DFT results

Compound, Space group, System, Theory, Result, measured
Tl4CdI2Br4, P4/mnc, -, r2SCAN+rVV10, net spin moment 0.00 Bohr magnetons per atom, -
strontium gold telluride Sr3Au2Te2, R-3m, -, DFT-r2SCAN, charge-current spin polarization Pj (majority spin positive) 0.0 %; smallest principal plasma frequency 0.91 eV; largest plasma energy ħω_p along any direction 3.01 eV; resistivity–MFP product 52.4 10⁻¹⁶ Ω m²; ρ × λ (best axis) 37.1 10⁻¹⁶ Ω m²; ρλ along the worst axis 302.1 10⁻¹⁶ Ω m², -
thallium gallium sulfide TlGaS3, Cmc2_1, -, r2SCAN+rVV10, electron effective mass m* 0.21 mₑ, -
Tl2SiCl6, Fm-3m, -, DFT-HSE06, calculated minimum vertical gap between the valence and conduction bands 4.35 eV, -
Li-Al-Sn compound Li2Al3Sn, P4/mmm, -, DFT-r2SCAN, "phonon contribution to the resistivity at T = 300 K along the best-conducting axis 6.88 uOhm cm; ρ_max/ρ_min over crystal directions 4.70; r2SCAN electron-phonon resistivity at 77 K in the Ziman approximation 1.33 uOhm cm; r2SCAN relative temperature coefficient of the electron-phonon resistivity, d(ln ρ)/dT, at 300 K 0.372 % per K; Drude mean free time of electrons at 300 K from the r2SCAN functional 8.1 fs; Drude plasma frequency calculated with r2SCAN 8.05 eV", -
BaMgHF3, Cmc2_1, -, r2SCAN+rVV10, dh 10.6 pC/N; minimum principal piezoelectric strain coefficient for a field along the polar axis -5.4 pC/N; largest shear piezoelectric strain constant 12.3 pC/N; maximum thickness-shear electromechanical coupling coefficient k² 5.5 %, -
Sc2ON, I4_1/amd, -, "phonons alone in PBEsol, at 300 K", electronic mean free path ℓ at T = 300 K 11.1 nm, -
Ni3Pt2AgGaTe2, I4mm, -, DFT-r2SCAN, net spin moment 0.00 Bohr magnetons per atom, -
(PCl4)(TeCl5), P4/n, gap: HSE06, the Bethe-Salpeter equation (on r2SCAN's bands), Bethe-Salpeter binding energy Eb of the first singlet exciton 0.772 eV; first bright exciton energy above S1 24 meV; offset above S1 of the lowest singlet exciton that is not optically dark 24 meV; first bright exciton's total oscillator strength 0.29 per nm³; first bright exciton's oscillator strength in its most strongly absorbed polarisation 0.9 per nm³; singlet–triplet exchange splitting of the lowest exciton 332.1 meV, -
thallium lanthanum cadmium selenide TlLaCd3Se5, R3m, -, "r2SCAN+rVV10, averaged at 300 K", direction-averaged hole mass 0.79 mₑ, -
ordered K0.5Li0.5Br, Cmc2_1, -, DFT-HSE06, calculated energy band gap 5.70 eV, -
sodium niobium sulfide NaNbS2, P6_3/mmc, -, DFT-r2SCAN, E_f -1.43 eV per atom, -
La2PoO2, I4/mmm, -, DFT-r2SCAN, E_f -3.22 eV per atom, -
InSb2S4Cl, C2/m, -, r2SCAN+rVV10, cell volume per atom 24.3 Å^3/atom, "volume = 24.32 Å³/atom (293 K, diffraction)"
CaMgF4, Cmc21, -, DFT-r2SCAN, high-frequency dielectric constant 2.07; frequency of the softest optical mode at the Brillouin-zone center 76 cm⁻¹; highest zone-centre phonon wavenumber with the longitudinal-optical (LO) correction 658 cm⁻¹; average frequency ω_avg of the polar lattice vibrations 103 cm⁻¹, -
Ti2TaAu, P4/mmm, -, isotropic Eliashberg theory in PBEsol, superconducting critical temperature Tc from the isotropic Eliashberg equations 1.6 K, -
lanthanum indium iodide LaIn2I5, P2_1/m, -, "r2SCAN+rVV10, averaged at 300 K", direction-averaged hole mass 0.50 mₑ, -
LaCI, C2/m, -, r2SCAN+rVV10, E_f -1.10 eV per atom, -
gallium tin oxide Ga2SnO4, Ama2, -, DFT-r2SCAN, cell volume per atom 14.9 Å^3/atom, -
MgGeAs2, I-42d, -, DFT-r2SCAN, cell volume per atom 24.7 Å^3/atom, -
thallium copper zirconium sulfide Tl2Cu2ZrS4, C2/m, -, DFT-HSE06, calculated energy band gap 1.06 eV, -
lithium magnesium palladium germanide Li5Mg3Pd5Ge5, R3m, compare: mixture, DFT (LDA), DFT-LDA bandgap Eg 0.00 eV, -
CsHfIO6, P4122, -, DFT-HSE06, calculated energy band gap 2.29 eV, -
AlBr2F, Cmc21, -, DFT-HSE06, calculated minimum vertical gap between the valence and conduction bands 5.73 eV, -
HgIn2Sn2, P21/m, -, r2SCAN+rVV10, flat-surface solar absorptance 16 %; plasmonic quality factor −ε1/ε2 at 633 nm 1.52; R at 633 nm 84 %; visible light transmittance of a film 10 nm thick 15 %; reflectance contrast between polarisations at 633 nm 5 points; mean interband contribution to Im ε between 800 and 2500 nm 90.1, -
Ni-In-Pb compound Ni3InPb2, P6/mmm, -, DFT-r2SCAN, net spin moment 0.00 Bohr magnetons per atom, -
Ta-Mo compound Ta5Mo2, I4/mmm, -, DFT-r2SCAN, net spin moment 0.00 Bohr magnetons per atom, -
thallium lead selenide TlPbSe2, P4/mmm, -, DFT-PBEsol, density 8.61 g/cc; density of states at the Fermi energy 0.42 per eV per atom, -
PdCdSb, F-43m, -, linear response in PBEsol, λ 0.36, -
Pd3Bi2Te2, P-3m1, -, "phonons alone in PBEsol, at 300 K", electronic mean free path ℓ at T = 300 K 8.1 nm, -
uranium iron boride UFe3B2, P6/mmm, -, DFT-PBE, E_f -0.43 eV per atom, -
Sr-Mg-Cd compound SrMg2Cd, Fm-3m, -, DFT-PBEsol, cell volume per atom 25.3 Å^3/atom, -